Computed values

L12 Ni3Fe (Pm-3m, No. 221) by LDA => density of states within about 0.2 eV of the Fermi level 0.821 states/eV per atom, spin polarisation near the Fermi level -60.13 %, largest spin moment on one atom 2.757 μB [expt.: ordered moment 2.97 μB (for Fe, neutron diffraction)]
HfPtSe2Te2 (Pm, No. 6), ε_biax = -4.5% in the (100) plane by PBE+D3(BJ) => density of states within about 0.2 eV of the Fermi level 0.335 states/eV per atom, energy relative to the unstrained cell 31.20 meV/atom, mean in-plane stress, positive in tension -4.484 GPa
Pb5C3Ge2 (P3m1, No. 156), external pressure of 3 GPa by SCAN => density of states within about 0.2 eV of the Fermi level 0.210 states/eV per atom
Au3Cd3AlAs (Pmm2, No. 25), lattice parameters set to Pt3Cd3AlAs values by PBE => density of states within about 0.2 eV of the Fermi level 0.277 states/eV per atom
Hf5C2N3 (I4/mmm, No. 139) by revTPSS => density of states within about 0.2 eV of the Fermi level 0.229 states/eV per atom
ordered InP0.5Sb0.5 (P4/mmm, No. 123) by MS2 => density of states within about 0.2 eV of the Fermi level 0.572 states/eV per atom, mean Fermi velocity 7.287 10⁵ m/s
body-centered cubic gold by PBEsol => density of states within about 0.2 eV of the Fermi level 0.284 states/eV per atom, elastic constant C11 162.3 GPa, elastic constant C12 172.9 GPa, elastic constant C44 71.34 GPa
Mn3AlC (Pm-3m) by PBE => density of states within about 0.2 eV of the Fermi level 0.766 states/eV per atom, spin polarisation near the Fermi level -42.11 %, largest spin moment on one atom 1.352 μB [expt.: ordered moment 1.25 μB (perovskite type, for Mn)]
Ti2NbVN4 (C2/m, No. 12) by PBEsol => density of states within about 0.2 eV of the Fermi level 0.477 states/eV per atom
Si7C (P-43m, No. 215), ε_biax = +1.6% in the (111) plane by PW91 => density of states within about 0.2 eV of the Fermi level 0.050 states/eV per atom
SbB3N4 (Pmm2, No. 25), lattice parameters set to AlB3N4 values by GFN1-xTB (tight binding) (remark: doubtful: it relaxed to a cell whose proportions differ from the given one's by over 8%) => density of states within about 0.2 eV of the Fermi level 0.458 states/eV per atom
LuYHg6 (R-3m) by PBEsol => density of states within about 0.2 eV of the Fermi level 0.374 states/eV per atom